First-principles data

Within PBEsol, HfTiNbN3 [I4mm] is found to have an average volume per atom of 10.5 Å^3/atom.
Within vdW-DF-C09, tin copper oxide (SnCuO2) [P4mm, no. 99] (remark: doubtful: it relaxed to a cell whose proportions differ from the given one's by over 8%) is found to have an average volume per atom of 14.2 Å^3/atom.
antifluorite Li2Se [Fm-3m] (+1.5% biaxial strain in the (110) plane) was studied in PBEsol, where its average volume per atom equals 17.9 Å^3/atom. In experiments on unstrained Li2Se (Fm-3m), the volume is 18.05 Å³/atom (diffraction).
ScVSiGe [Pmc21, no. 26] ((100) biaxial strain, ε = -1.6%) was studied in PET-MAD-S 1.6 (machine-learned potential), where its average volume per atom equals 15.6 Å^3/atom.
Within PET-OMat-S (machine-learned potential), WMoSi4 [P4/mmm] (+1% uniaxial strain along [110]) is found to have an average volume per atom of 13.7 Å^3/atom.
Within MEAM (force field), hcp Mg [P63/mmc, no. 194] is found to have an average volume per atom of 23.2 Å^3/atom. In the lab, Mg (P63/mmc) shows a volume of 23.24 Å³/atom (diffraction).
Within PET-OMat-S (machine-learned potential), intermetallic FeCo3Ni [Cm, no. 8] ((001) biaxial strain, ε = -2.25%) is found to have an average volume per atom of 10.7 Å^3/atom.
Within PBEsol, tungsten molybdenum oxide (W2MoO9) [P4/mmm, no. 123] (8 GPa) is found to have an average volume per atom of 13.3 Å^3/atom.
Ba3In2O5Cl2 [I4/mmm, no. 139] was studied in r2SCAN, where its average volume per atom equals 18.9 Å^3/atom. In the lab, it shows a volume of 18.64 Å³/atom (diffraction).
β-SiC ((111) biaxial strain, ε = +3%) was studied in PET-OMAD-S (machine-learned potential), where its average volume per atom equals 10.9 Å^3/atom. Experiment gives unstrained SiC (F-43m) a volume of 10.35 Å³/atom (diffraction).
Within SevenNet-l3i5 (machine-learned potential), AlBN2 [R3m, no. 160] is found to have an average volume per atom of 8.4 Å^3/atom.
Within revPBE, B11 TiAg [P4/nmm] is found to have an average volume per atom of 17.6 Å^3/atom. When TiAg (P4/mmm) is measured, the volume is 17.17 Å³/atom (diffraction).
Within PBEsol, Mg2ZnO3 [I4/mmm] (+0.8% uniaxial strain along [100]) is found to have an average volume per atom of 9.5 Å^3/atom.
ordered Hf0.75Zr0.25O2 [Pmm2, no. 25] ((010) biaxial strain, ε = +3%) was studied in PET-OMat-S+D3(BJ) (machine-learned potential), where its average volume per atom equals 11.5 Å^3/atom.
Ru3RhCo2Al6 [Cmmm] (+0.8% biaxial strain in the (001) plane) was studied in r2SCAN, where its average volume per atom equals 12.8 Å^3/atom.
Within PET-OMat-S (machine-learned potential), GeSi3C3Sn [P3m1, no. 156] ((11-20) biaxial strain, ε = +2.4%) is found to have an average volume per atom of 14.7 Å^3/atom.
Within EAM (force field), CsCl-type MgAg (8 GPa) is found to have an average volume per atom of 18.0 Å^3/atom. In experiments on MgAg (Pm-3m) at ambient pressure, the volume is 16.85 Å³/atom (diffraction).
Within PBE, TaNBr [Cmmm, no. 65] (4 GPa) is found to have an average volume per atom of 17.0 Å^3/atom.
Within PBEsol, K2LiMnF6 [Fm-3m] is found to have an average volume per atom of 12.7 Å^3/atom.
bismuth selenide (Bi2Se) [I41/amd, no. 141] (+0.5% uniaxial strain parallel to [001]) was studied in GFN1-xTB (tight binding), where its average volume per atom equals 30.3 Å^3/atom.
2H-SnS2 ((0001) biaxial strain, ε = +1.6%) was studied in LDA, where its average volume per atom equals 21.8 Å^3/atom.
Within TPSS, potassium tin tungsten oxide (K2SnWO6) [P4/mmm, no. 123] is found to have an average volume per atom of 13.1 Å^3/atom.
Within PET-OMat-S (machine-learned potential), intermetallic MnFe2Pt4Ni5 [Pmm2, no. 25] (-1.5% uniaxial strain parallel to [100]) is found to have an average volume per atom of 12.7 Å^3/atom.
chlorargyrite (AgCl) ((110) biaxial strain, ε = +3%) was studied in PET-OMAD-S (machine-learned potential), where its average volume per atom equals 20.5 Å^3/atom. In experiments on unstrained AgCl (Fm-3m), the volume is 21.33 Å³/atom (diffraction).
indium gallium aluminum nitride (In3Ga2AlN6) [P3m1, no. 156] was studied in PBEsol, where its average volume per atom equals 13.2 Å^3/atom.
WMoTa2S8 [P3m1] (-0.5% biaxial strain in the (0001) plane) was studied in PBE+D3(BJ), where its average volume per atom equals 17.9 Å^3/atom.
BaAu2PbO4 [C2/m] (+0.75% biaxial strain in the (001) plane) was studied in PBE, where its average volume per atom equals 20.4 Å^3/atom.
intermetallic MoIn4 [Immm, no. 71] (2 GPa) was studied in PET-OMat-S (machine-learned potential), where its average volume per atom equals 23.8 Å^3/atom.
Within MACE-MPA-0 (machine-learned potential), ordered W0.5Mo0.5Ru3 [P-6m2, no. 187] is found to have an average volume per atom of 14.5 Å^3/atom.
AlB2As3 [P3m1, no. 156] was studied in rVV10, where its average volume per atom equals 17.9 Å^3/atom.
ordered Ba0.5Sr0.5ZrO3 [Imm2, no. 44] (8 GPa) was studied in r2SCAN, where its average volume per atom equals 13.8 Å^3/atom.
lithium gallium hydride (Li4GaH4) [I4/m, no. 87] was studied in PET-OMat-S (machine-learned potential), where its average volume per atom equals 9.8 Å^3/atom.